Simulation summary

Within r2SCAN, VCr$_2$P$_3$ (P6$_3$/mmc) is found to have a formation energy of -0.69 eV per atom.
InPaF6 (R-3) was studied in r2SCAN, where its magnetic moment equals 0.00 μB per atom.
AgBiCr$_4$O$_{14}$ (I4) was studied in r2SCAN, where its volume equals 14.7 Å³ per atom. In experiments on it, the volume is 14.67 Å³/atom (diffraction).
Within r2SCAN, LuMg2Rh (Cmcm) is found to have a magnetic moment of 0.00 μB per atom.
Within r2SCAN, W$_4$Re$_2$BC$_4$ (R$\bar{3}$m) (no spin) is found to have a volume of 10.8 Å³ per atom.
Hf$_3$Ni$_2$Be$_7$ (R$\bar{3}$m) was studied in r2SCAN, where its bulk modulus equals 136 GPa.
Within PBE, CuSbS2 (Pnma) is found to have a calculated least direct gap of 0.69 eV. When CuSbS2 (Pnma) is measured, the smallest direct gap is 1.6 eV (300 K, optical absorption).
TaCoSb (F-43m) was studied in r2SCAN, where its formation energy equals -0.08 eV per atom.